Al3InSb4 (Pmn2_1) was studied in r²SCAN+rVV10, where its average volume per atom equals 30 Å^3/atom. Within DFT (r2SCAN), Be3CdPo4 (I-42m) is found to have an average volume per atom of 28 Å^3/atom. Within DFT (r2SCAN), Ca3La2O14Sb3 (C2/m) is found to have an average volume per atom of 14 Å^3/atom. LaLu14AgBi16O48 (P1) (no spin) was studied in r²SCANh, where its average volume per atom equals 16 Å^3/atom. Within hybrid DFT (HSE06), LiMgNaSiTe4 (Pc) is found to have an average volume per atom of 33 Å^3/atom. BO4V (C222_1) was studied in DFT (r2SCAN), where its average volume per atom equals 14 Å^3/atom. S3SeSi2 (P2_1/c) was studied in DFT (r2SCAN), where its average volume per atom equals 27 Å^3/atom. Within r²SCAN+rVV10, AgPS3 (P4_2/mnm) is found to have an average volume per atom of 23 Å^3/atom. In the lab, AgPS3 (C2/m) shows a volume of 21.13 Å³/atom (diffraction). Within DFT (r2SCAN), Hf3Ni4Sb4 (I-42m) is found to have an average volume per atom of 20 Å^3/atom. Within DFT (r2SCAN), Co3Ir (P2/m) is found to have an average volume per atom of 12 Å^3/atom. Within HSE06+D3, AlGaTe2 (R3m) is found to have an average volume per atom of 29 Å^3/atom. As4S30 (P1) was studied in r²SCAN+D4, where its average volume per atom equals 28 Å^3/atom. Within DFT (r2SCAN), Al8Co4Zr3 (Fm-3m) is found to have an average volume per atom of 15 Å^3/atom. calcium telluride (P6_3/mmc) was studied in r²SCAN+rVV10, where its average volume per atom equals 32 Å^3/atom. In experiments on CaTe (Fm-3m), the volume is 31.93 Å³/atom (diffraction). Within DFT (r2SCAN), AlGaNi2 (P-6m2) is found to have an average volume per atom of 14 Å^3/atom. Within DFT (r2SCAN), Hf3In2N2 (P-3m1) is found to have an average volume per atom of 16 Å^3/atom. Ba2ZnWO6 (Fm-3m) was studied in hybrid DFT (HSE06), where its average volume per atom equals 13 Å^3/atom. In experiments on Ba2ZnWO6 (Fm-3m), the volume is 13.37 Å³/atom (diffraction). Within r²SCANh, Al16O32Sn7Zn (Pm) is found to have an average volume per atom of 14 Å^3/atom. Within DFT (r2SCAN), GeS4SeTi2 (P2_1/m) is found to have an average volume per atom of 21 Å^3/atom. Within hybrid DFT (HSE06), BeMg2S3 (Cmc2_1) is found to have an average volume per atom of 20 Å^3/atom. Within SCAN, Ru7Sb8Sr4 (C2/m) is found to have an average volume per atom of 23 Å^3/atom. Within r²SCAN+rVV10, tantalum disulfide (Ama2) is found to have an average volume per atom of 20 Å^3/atom. As measured, TaS2 (Fmm2) has a volume of 35.06 Å³/atom (diffraction). Within r²SCAN+rVV10, AlInS2 (C2/c) is found to have an average volume per atom of 24 Å^3/atom. CuGd2O4Tl (P-3m1) was studied in r²SCAN+U+rVV10, where its average volume per atom equals 17 Å^3/atom.